DFT results

Calculations on AcCl3 in P63/m, hexagonal with HSE06 yield a high-frequency dielectric constant of 3.21, a n of 1.79, a birefringence Δn of 0.061, a sub-bandgap reflectance of 0.080 and an electronic polarisability of 11.6 Å³ per formula unit. Calculations on SrBiCuS3 in P21/m, monoclinic with HSE06 yield a high-frequency dielectric constant of 7.10, a n of 2.66, a birefringence Δn of 0.405, a sub-bandgap reflectance of 0.206 and an electronic polarisability of 22.8 Å³ per formula unit. With r2SCAN+U and HSE06, we obtain for MnW3(PO4)6 in R3, rhombohedral (remark: has imaginary modes) a high-frequency dielectric constant of 3.63, a n of 1.90, a birefringence Δn of 0.008, a sub-bandgap reflectance of 0.097, an electronic polarisability of 52.4 Å³ per formula unit and a highest polar LO phonon frequency of 1276 1/cm. Calculations on Eu2GeSe4 in P21, monoclinic with HSE06 yield a high-frequency dielectric constant of 6.23, a n of 2.50, a birefringence Δn of 0.018, a sub-bandgap reflectance of 0.183 and an electronic polarisability of 28.9 Å³ per formula unit. Calculations on CsAs4F13 in I-4 with HSE06 yield a high-frequency dielectric constant of 2.22, a n of 1.49, a birefringence Δn of 0.020, a sub-bandgap reflectance of 0.039 and an electronic polarisability of 21.1 Å³ per formula unit. With HSE06, we obtain for cubic Ni3B7O13Cl boracite a high-frequency dielectric constant of 3.23, a n of 1.80, a birefringence Δn of 0.000, a sub-bandgap reflectance of 0.081 and an electronic polarisability of 21.9 Å³ per formula unit. With r2SCAN, we obtain for Ca4N2S in Cmcm, orthorhombic a high-frequency dielectric constant of 5.62, a phonon contribution to the static permittivity of 13.9, a n of 2.37, a birefringence Δn of 0.044, a sub-bandgap reflectance of 0.165 and an electronic polarisability of 19.2 Å³ per formula unit. With HSE06, we obtain for Sr3CoInO6 in R-3c a high-frequency dielectric constant of 4.05, a n of 2.01, a birefringence Δn of 0.162, a sub-bandgap reflectance of 0.113 and an electronic polarisability of 17.7 Å³ per formula unit. Calculations on pyrite-type MgSe2 with r2SCAN yield a high-frequency dielectric constant of 6.44, a phonon contribution to the static permittivity of 3.67, a n of 2.54, a birefringence Δn of 0.000, a sub-bandgap reflectance of 0.189 and an electronic polarisability of 10.4 Å³ per formula unit. With HSE06, we obtain for CsUF6 in R-3, rhombohedral a high-frequency dielectric constant of 2.17, a n of 1.47, a birefringence Δn of 0.023, a sub-bandgap reflectance of 0.037 and an electronic polarisability of 10.3 Å³ per formula unit. Calculations on β-Zn2P2O7 in C2/m with HSE06 yield a high-frequency dielectric constant of 2.94, a n of 1.71, a birefringence Δn of 0.027, a sub-bandgap reflectance of 0.069 and an electronic polarisability of 11.1 Å³ per formula unit. Calculations on SrY2Te4 in P2/m, monoclinic with HSE06 yield a high-frequency dielectric constant of 6.51, a n of 2.55, a birefringence Δn of 0.296, a sub-bandgap reflectance of 0.191 and an electronic polarisability of 39.3 Å³ per formula unit. With r2SCAN, we obtain for hexagonal RbMgF3 in P63/mmc a high-frequency dielectric constant of 2.09, a phonon contribution to the static permittivity of 3.68, a n of 1.45, a birefringence Δn of 0.002, a sub-bandgap reflectance of 0.033 and an electronic polarisability of 4.44 Å³ per formula unit. Calculations on SrAlSiH in P3m1, trigonal with r2SCAN yield a high-frequency dielectric constant of 11.3, a phonon contribution to the static permittivity of 6.06, a n of 3.36, a birefringence Δn of 0.357, a sub-bandgap reflectance of 0.293 and an electronic polarisability of 14.2 Å³ per formula unit. Calculations on HfSn(PO4)2 in C2/m, monoclinic with HSE06 yield a high-frequency dielectric constant of 3.25, a n of 1.80, a birefringence Δn of 0.075, a sub-bandgap reflectance of 0.082 and an electronic polarisability of 17.1 Å³ per formula unit. Calculations on Sr4Al6O12(SO4) in I-43m, cubic with HSE06 yield a high-frequency dielectric constant of 2.38, a n of 1.54, a birefringence Δn of 0.000, a sub-bandgap reflectance of 0.046 and an electronic polarisability of 32.2 Å³ per formula unit. Calculations on BeS in P63mc, hexagonal with HSE06 yield a high-frequency dielectric constant of 4.90, a n of 2.21, a birefringence Δn of 0.006, a sub-bandgap reflectance of 0.143 and an electronic polarisability of 3.89 Å³ per formula unit. With r2SCAN, we obtain for beta-LaSc3(BO3)4 in R32, rhombohedral a high-frequency dielectric constant of 3.50, a n of 1.87, a birefringence Δn of 0.087, a sub-bandgap reflectance of 0.092, an electronic polarisability of 24.1 Å³ per formula unit and a highest polar LO phonon frequency of 1415 1/cm. In the lab, LaSc3(BO3)4 (phase not stated) shows a refractive index of 1.828 (single crystal, at 1000 nm, along z). Calculations on Bi2MoO6 in Pbca with r2SCAN (remark: has imaginary modes) yield a high-frequency dielectric constant of 7.98, a n of 2.83, a birefringence Δn of 0.251, a sub-bandgap reflectance of 0.228, an electronic polarisability of 20.0 Å³ per formula unit and a highest polar LO phonon frequency of 762 1/cm. Calculations on fergusonite CeNbO4 with HSE06 yield a high-frequency dielectric constant of 4.33, a n of 2.08, a birefringence Δn of 0.111, a sub-bandgap reflectance of 0.123 and an electronic polarisability of 10.3 Å³ per formula unit. In the lab, it shows an electronic permittivity of 4.38 (polycrystal, oscillator fit to infrared reflectivity). With HSE06, we obtain for LaAu2(SO4)4 in C2/m a high-frequency dielectric constant of 2.97, a n of 1.72, a birefringence Δn of 0.303, a sub-bandgap reflectance of 0.070 and an electronic polarisability of 32.3 Å³ per formula unit. With HSE06, we obtain for W2TeSe3 in P3m1, trigonal a high-frequency dielectric constant of 12.1, a n of 3.48, a birefringence Δn of 1.311, a sub-bandgap reflectance of 0.307 and an electronic polarisability of 24.6 Å³ per formula unit. Calculations on YRhTeO6 in P-31c with r2SCAN yield a high-frequency dielectric constant of 4.66, a phonon contribution to the static permittivity of 7.51, a n of 2.16, a birefringence Δn of 0.303, a sub-bandgap reflectance of 0.135 and an electronic polarisability of 14.8 Å³ per formula unit. With r2SCAN, we obtain for Pr2ThS5 in Pnma a high-frequency dielectric constant of 7.27, a phonon contribution to the static permittivity of 11.7, a n of 2.70, a birefringence Δn of 0.036, a sub-bandgap reflectance of 0.211 and an electronic polarisability of 31.0 Å³ per formula unit.